Simulation summary

antifluorite Na2S was studied in optB88-vdW, where its B_0 equals 30 GPa. Measurements on it find a bulk modulus of 49.4 GPa (antifluorite).
B3 BeTe (with r2SCAN cell and atomic positions) was studied in G0W0 and the Wannier-Mott model, for the lowest exciton, which may be dark or indirect (remark: estimated for the indirect exciton, with the direct one at 5.02 eV, and with the binding by the Wannier–Mott model), where its calculated optical band gap equals 3.21 eV. In the lab, BeTe (F-43m) shows a band gap of 2.8 eV (indirect).
FeB-type MnB (Pnma) was studied in revPBE, where its a-axis lattice constant equals 5.480 Å, its unit-cell edge length b equals 2.993 Å and its lattice parameter c equals 4.133 Å. When it is measured, a = 5.56, b = 2.977, c = 4.145 Å (diffraction, on the paper's own axes).
α-As2Te3 (C2/m) was studied in revPBE+D3, where its B_0 equals 42 GPa. When it is measured, the bulk modulus is 24 GPa (powder, high-pressure X-ray diffraction).
Within r²SCANh, bcc Mo is found to have a Θ_D of 489 K. As measured, Mo (Im-3m) has a Debye temperature of 459 K.
Within optB88-vdW, Pt2B (P63/mmc, No. 194) is found to have a heat of formation of -0.15 eV atom⁻¹.
NaLuS2 (R-3m, No. 166) was studied in B3LYP, where its calculated direct gap E_g^dir equals 4.80 eV.
Within OFR2, Mg3Cd (P63/mmc) is found to have a heat of formation of -0.07 eV atom⁻¹. Experiment gives Mg3Cd (P63/mmc) a formation enthalpy of -22.6 kJ/mol for Mg3Cd (DO19).